Formula	Symmetry	System	Theory	Remark	Volume per atom [Å³/atom]	measured
SrPb3	Pm-3m	-	PBEsol	-	30	SrPb3 (P4/mmm): volume = 30.84 Å³/atom (diffraction)
Zr₂CSi	#59	-	PBE	-	16	-
Ir₂PtCoSi₄	#6	-	SevenNet-l3i5 (machine-learned potential)	-	14	-
Cs₃PtO₂	#136	-	PBE	-	30	-
Mn₂SbPb	#187	under biaxial strain of -1% in the (0001) plane	PET-OMat-S (machine-learned potential)	-	21	-
AuGaTe2	P-6m2	-	PBE+D3(BJ)	-	31	-
hcp Ag	#194	-	PBEsol+D3(BJ)	-	16	volume = 17.81 Å³/atom (diffraction)
GeHf₅N₈	#82	-	revPBE	-	13	-
Se	#221	-	r2SCAN+rVV10	-	22	Se (P21/c): volume = 30.13 Å³/atom (diffraction)
Ni₄Au₅Sn₃	#156	-	SevenNet-0 (machine-learned potential)	doubtful: it relaxed to a cell whose proportions differ from the given one's by over 8%	17	-
Ta₄C	#221	-	PBEsol	-	16	-
Sr2MnCoO6	P4/mmm	-1% uniaxial strain along [110]	PBEsol	-	11	-
Pb₂GaTaN₄	#99	-	PBEsol	-	15	-
SnGe2Te3	P4/mmm	at 6 GPa	PET-OMat-S (machine-learned potential)	-	26	-
InGaAl₂Sb₄	#115	-	PET-OMat-S (machine-learned potential)	-	32	-
In₅N₂P₃	#44	-2.25% [100] uniaxial strain	PBEsol	-	21	-
B2 CoAl	-	-	PBEsol	-	11	-
InBNBi	#8	-	PBE+D3(BJ)	-	19	-
MnFeCo₂Ni₄	#12	-2.4% [001] uniaxial strain	MEAM (force field)	-	11	-
TiCoNiSi3	R3m	-2% biaxial strain in the (0001) plane	PET-OMat-S (machine-learned potential)	-	13	-
rock-salt SnTe	Fm-3m	-1% biaxial strain in the (001) plane	LDA	-	30	unstrained SnTe (Fm-3m): volume = 31.45 Å³/atom (diffraction)
GaAlP₂	#156	-0.75% [112̄0] uniaxial strain	GFN1-xTB (tight binding)	-	22	-
beta-LiAl	Fd-3m	at 4 GPa	r2SCAN	-	15	-
Cd₂ZnSe₃	#156	under biaxial strain of +1.5% in the (112̄0) plane	PET-OMAD-S (machine-learned potential)	-	27	-
Ta2AsP	Imm2	-	MACE-MPA-0 (machine-learned potential)	-	17	-
Zr4InAlC2	P-6m2	-	SevenNet-0 (machine-learned potential)	-	18	-
TaNbO₅	#10	under biaxial strain of -1% in the (010) plane	PBEsol	-	12	-
HfZr₂TiO₈	#121	-	PBE	-	11	-
Co₂PF	#166	-	PET-OMAD-S (machine-learned potential)	-	10	-
KHgSb	#186	-	PBEsol	-	39	-
ZrPtNi₂Si₄	#6	pressurized to 16 GPa	PBEsol	-	13	-
SiO2	P3121	-	PET-OMAD-S (machine-learned potential)	-	13	volume = 12.58 Å³/atom (diffraction)